Calculated properties

AlBAs2 (P-4m2) (at 4 GPa) was studied in PBEsol, where its volume change equals -3.784 %.

wurtzite ZnO (P6<sub>3</sub>mc, #186) (-2% uniaxial strain along [0001]) was studied in LDA+U, where its calculated band gap equals 1.27 eV. Measurements on unstrained ZnO (P63mc) find a band gap of 3.2 eV (bulk).

Within PBEsol, TiTaW2 (P4mm) is found to have an intrinsic resistivity at 300 K of 17.1 μΩ cm.

Zn2STe (R3m) was studied in WC (remark: doubtful: the gap is so narrow that the bands may be inverted), where its electron band mass equals 0.10 m₀.

Within PBEsol, alpha-CsCl (Pm-3m) (at 4.5 GPa) is found to have a calculated lowest direct band-gap energy E<sub>dir</sub> of 4.908 eV. Experiment gives CsCl (Pm-3m) at ambient pressure a band gap of 8.4 eV (approximate, exciton absorption not clearly separated, optical absorption).

α-Ta<sub>2</sub>C (P-3m1, #164) (-3.6% biaxial strain in the (0001) plane, other dimensions held) was studied in r2SCAN, where its c-axis resistivity–mean free path product equals 19.75 10⁻¹⁶ Ω m², its energy relative to the unstrained structure equals 81.80 meV atom⁻¹ and its mean in-plane stress (negative in compression) equals -28.54 GPa.

Within r2SCAN, cubic Nb<sub>3</sub>Sn (+1.5% biaxial strain in the (001) plane) is found to have a near-Fermi-level density of states (DOS, window half-width ≈ 0.2 eV) of 1.169 states/eV per atom and a mean in-plane stress (negative in compression) of 3.151 GPa.

Within r2SCAN, RuAl (P3m1, #156) (on the lattice of AgAl) is found to have a calculated band gap of 0.00 eV. In the lab, unstrained RuAl (Pm-3m) shows a band gap of 0 eV (metallic, no gap).